Calculated properties

[revTPSS] Ta2Ru8Al7Ge (space group Amm2): atomic volume = 13.9 Å³/atom
[r2SCAN meta-GGA] CoNi3 (space group P-3m1): heat of formation = 0.00 eV per atom
[r2SCAN meta-GGA] Sc8La8SbAsSe20Br2 (space group P1): bulk modulus = 62 GPa
[a learned potential, on a structure that the potential relaxed and DFT didn't] AlYO3 (space group Pnma): volume of the MLFF-optimized structure without DFT optimization = 12.09 Å³/atom, energy of formation ΔEf from a machine-learned interatomic potential at the geometry optimized with that potential rather than DFT = -3.663 eV per atom, ML-potential decomposition energy (negative if stable, structure relaxed by the potential and not by DFT) = 128 meV per atom [measured: formation enthalpy = -1813.4 kJ/mol (perovskite, 298 K); AlYO3 (P63/mmc): volume = 12.34 Å³/atom (diffraction)]
[r²SCAN+rVV10] PaO4B (010) surface (space group C2/m) (remark: perhaps lowered by a distortion): specific surface energy = 0.44 J/m²
[r2SCAN meta-GGA] V3NaN4 (space group P-3m1): largest atomic magnetic moment = 0.92 Bohr magnetons, magnetic polarization J = 0.00 T, abs((N_↑ − N_↓)/(N_↑ + N_↓)) at EF = 0.00 %, energy advantage of parallel spin alignment over the best alternative arrangement = -50 meV per magnetic atom
[r2SCAN meta-GGA] Mo3MgSe4 (space group P1): ρ = 6.37 g/cm3, ΔE vs. competing phases = 11 meV per atom, cohesive energy per atom = 4.37 eV per atom
[r2SCAN meta-GGA] MnNiSi (space group Pnma), elements: metals: lowest formation energy of an AB + BA antisite defect pair = 1.47 eV
[r²SCAN+U] trirutile NiSb2O6 (100) surface: specific surface energy = 1.48 J/m²
[r2SCAN meta-GGA] TiZr2C3 (space group C2/m): atomic volume = 12.1 Å³/atom
[r²SCAN+rVV10] LaI2Cl (space group Cmcm): heat of formation = -2.10 eV per atom
[an estimate of Ce³⁺'s light (r²SCAN+U ΔSCF and a learned potential's force constants)] Sr3Ga3Ge2TaO14 (space group P321): estimated Stokes shift of the Ce³⁺ emission = 0.35 eV, est. emission FWHM per band (Ce³⁺ doublet, 300 K) = 236 meV
[a search for surface states (r²SCAN+rVV10)] AlBeAgTe3 (space group P21): computed total in-gap energy width of surface states = 0.05 eV, computed extent of occupied surface states into the band gap = 0.00 eV, computed extent of unoccupied surface states into the band gap = 0.05 eV
[r2SCAN meta-GGA] Re3RuNi2O11F (space group Cm): computed Eg = 0.00 eV
[r²SCAN+rVV10] In3MgAs3Te (space group R3m): atomic volume = 29.4 Å³/atom
[r2SCAN meta-GGA] RuAlO4 (space group Cmmm): heat of formation = -1.97 eV per atom
[r2SCAN meta-GGA] Ni24Ru3OsZn4 (space group Pm-3m): largest atomic magnetic moment = 1.46 Bohr magnetons, magnetic polarization J = 0.66 T, abs((N_↑ − N_↓)/(N_↑ + N_↓)) at EF = 46 %, energy advantage of parallel spin alignment over the best alternative arrangement = 18 meV per magnetic atom
[r2SCAN meta-GGA] half-Heusler CoNbSb (331) surface (space group F-43m): specific surface energy = 1.22 J/m²
[r²SCAN+U] CaVO2 (space group R-3m): atomic volume = 11.6 Å³/atom
[r²SCAN+rVV10] Zn15RhTe16 (space group I-43m): largest atomic magnetic moment = 1.44 Bohr magnetons, magnetic polarization J = 0.00 T, energy advantage of parallel spin alignment over the best alternative arrangement = -20 meV per magnetic atom
[a learned potential, on slabs that it relaxed and DFT didn't] Zr3GeO8 (space group I-42m): area-weighted surface energy of the Wulff shape (MLIP-relaxed slabs, no DFT relaxation) = 1.76 J/m², Wulff area fraction of the main facet family from slabs relaxed with a machine-learning potential but not with DFT = 32 %, equilibrium crystal shape (ECS) flatness (slabs relaxed by ML potential, not DFT) = 1.08, elongation of the Wulff construction from slabs optimized with a machine learning interatomic potential but not with DFT = 1, Wulff shape sphericity (MLIP-relaxed slabs, no DFT relaxation) = 0.96
[r2SCAN meta-GGA] Sn2Zn2AsP3 (10-1) surface (space group C2): specific surface energy = 0.87 J/m²
[r²SCAN+rVV10] SnCo2As (100) surface (space group P21/c): work function Φ = 4.57 eV
[r²SCAN+rVV10] K12OS5 (space group P-62m): modulus of elasticity in shear = 12 GPa, modulus of elasticity = 31 GPa
[r2SCAN meta-GGA] NbCa2O4 (space group Pbca): largest atomic magnetic moment = 0.40 Bohr magnetons, magnetic polarization J = 0.00 T, energy advantage of parallel spin alignment over the best alternative arrangement = -13 meV per magnetic atom
[r²SCAN+rVV10] Cs3Ga13As10 (space group Pm-3): computed Eg = 0.00 eV
[HSEsol] AlZn16Cd15PTe31 (space group Cm): total magnetic moment per atom = 0.00 Bohr magnetons per atom
[r²SCAN+rVV10] AlSi6C6NH (space group P-3m1), orbitals: Al C H N Si: E_exf = 20.4 meV/Å², proportion of aluminum s states at the top of the valence band of a free-standing single layer = 0.00 %, Al p-orbital character of the VBM in the freestanding monolayer = 0.00 %, proportion of carbon s states at the top of the valence band of a free-standing single layer = 3 %, C p-orbital character of the VBM in the freestanding monolayer = 57 %, proportion of hydrogen s states at the top of the valence band of a free-standing single layer = 0.00 %
[r²SCAN+rVV10] double perovskite BiNaCs2Cl6 (110) surface: specific surface energy = 0.28 J/m²
[G0W0@r²SCAN] Al2S3 (space group Cc): computed Eg^dir (G0W0+SOC) = 4.82 eV, computed offset of the smallest direct gap above the band gap in G0W0 with SOC = 0.02 eV
[r²SCAN+rVV10] Mo7AgTe3Se11 (space group R3): heat of formation = -0.53 eV per atom
[r²SCAN+U] W2V2Bi4O17 (space group P1): total magnetic moment per atom = 0.00 Bohr magnetons per atom